Simulation summary

B2GeO8Sm2 (space group Pbcn) / HSE06 (remark: 4f levels left out) / calculated bandgap 6.66 eV
NH4(H3PO4)(H2PO4) (space group P21/c) / HSE06 / calculated bandgap 7.60 eV
C9H3BrOS2 (space group P-1) / HSE06 / calculated bandgap 2.72 eV
InMoO6Sb (space group P42nm) / r2SCAN / calculated bandgap 0.54 eV; vs observed: InMoO6Sb (orthorhombic layered van der Waals oxide, P21212): band gap 2.9 eV (powder, UV-vis-NIR diffuse reflectance)
La2SeZn (space group Cmcm) / r2SCAN+rVV10 / calculated bandgap 0.00 eV
KNpPtS3 (space group Cmcm) / HSE06 / calculated bandgap 0.00 eV
La2CuCoO6 (space group P21/c) / HSE06 / calculated bandgap 1.57 eV
FeGaRhRu (space group F-43m) / r2SCAN / calculated bandgap 0.00 eV